Task: estimate the HSE06+D3(BJ) result for SnPt2S2Te2Se2 (Cm) (remark: doubtful: it relaxed to a cell whose proportions differ from the given one's by over 8%).
Answer: volume per atom 21.5 Å^3/atom

Q: What does v2-sregTM give for AlB2-type HfB2 (P6/mmm)?
A: The density of states within about 0.4 eV of the Fermi energy is 0.095 states/eV per atom.

Task: estimate the MACE-MPA-0+D3(BJ) (machine-learned potential) result for Sb2O2Se (P2_1/m).
Answer: arithmetic mean of the Voigt and Reuss shear moduli 9.14 GPa, polycrystalline Young's modulus (Hill) 23.71 GPa, largest normal-mode wavenumber at the simulation cell's Brillouin-zone center 530.0 cm^-1 and VRH Poisson's ratio 0.297

Q: What does DFT (PBEsol) give for MgZrRu4 (F-43m) (+3% biaxial strain in the (001) plane, other dimensions held) (remark: without LO-TO splitting)?
A: The ω_max(Γ) is 278 cm^-1.

Q: What does GAM give for Sc3In3Ga2N8 (P2/m)?
A: The electron band mass is 0.19 m_0.

Experiment gives Bi2TeSe2 (R-3m) a volume of 29.43 Å³/atom (diffraction).
Q: What does BEEF-vdW give for Bi2TeSe2 (C2/m)?
A: The volume per atom is 33.8 Å^3/atom.

Task: estimate the DFT (r2SCAN) result for BaZnInGa2 (Imm2).
Answer: volume per atom 23.8 Å^3/atom

Task: estimate the r²SCAN+D4 result for LiSrCuCl3F3 (P1) (remark: not the ground state).
Answer: max. atomic spin moment ms 1.008 μB

Task: estimate the DFT (PBEsol) result for MgCd2ZnSTe3 (Amm2).
Answer: calculated direct band gap 0.289 eV

Q: What does DFT (PBEsol) give for Sr4PbS5 (I4/mmm)?
A: The static εr is 33.5.

Q: What does PET-MAD-S 1.6 (machine-learned potential) give for Ga2B2P3Sb (R3m) (remark: without LO-TO splitting)?
A: The ω_max(Γ) is 747 cm^-1.

Task: estimate the DFT (r2SCAN) result for TlInPbBr2I2 (Cm).
Answer: orientationally averaged effective hole mass (harmonic average) 0.992 m_0, largest normal-mode wavenumber at the simulation cell's Brillouin-zone center 117.8 cm^-1 and In2PbBr2I2–Tl2PbBr2I2 mixing energy (C2/m endmembers as reference) -1.225 meV per atom

Task: estimate the DFT (PBEsol) result for V3ZnCu (I4mm).
Answer: bulk resistivity at room temperature 47.4 μΩ-cm

Q: What does PET-OMat-S (machine-learned potential) give for K3Rh3Te5Se (Cm)?
A: The volume per atom is 27.9 Å^3/atom.

Task: estimate the hybrid DFT (HSE06) result for Ca2La4CoNi3 (Cm) (-1% biaxial strain in the (001) plane).
Answer: volume per atom 26.4 Å^3/atom

Q: What does DFT (PBEsol) give for Sc4TiO8 (C2/m)?
A: The orientationally averaged effective hole mass (harmonic average) is 1.621 m_0.

Task: estimate the vdW-DF-cx result for LaPtNiSn (R3m).
Answer: ΔHf -0.66 eV atom⁻¹

Q: What does DFT (r2SCAN) give for Mg2InPN4 (Pmn2_1) (remark: doubtful)?
A: The orientationally averaged effective hole mass (harmonic average) is 1.665 m_0.

Task: estimate the HISS result for K2Pb2S3 (C2/m).
Answer: volume per atom 32.7 Å^3/atom

Task: estimate the vdW-DF3-opt2 result for Zr2Zn3Ga (Pmm2).
Answer: density of states within about 0.2 eV of the Fermi energy 0.530 states/eV per atom

Q: What does GFN1-xTB (tight binding) give for Ge2Sn2Si3C (Amm2)?
A: The largest normal-mode wavenumber at the simulation cell's Brillouin-zone center is 502.6 cm^-1.

Q: What does r²SCAN+SOC give for TaRuCu (I4mm)?
A: The ΔHf is -0.21 eV atom⁻¹.

Task: estimate the RS-DDH result for CsKS (R-3m) (on the lattice of CsRbS).
Answer: calculated electronic band gap 3.84 eV

Task: estimate the hybrid DFT (HSE06) result for CuSn4 (Ccce) (remark: without LO-TO splitting).
Answer: ω_max(Γ) 154 cm^-1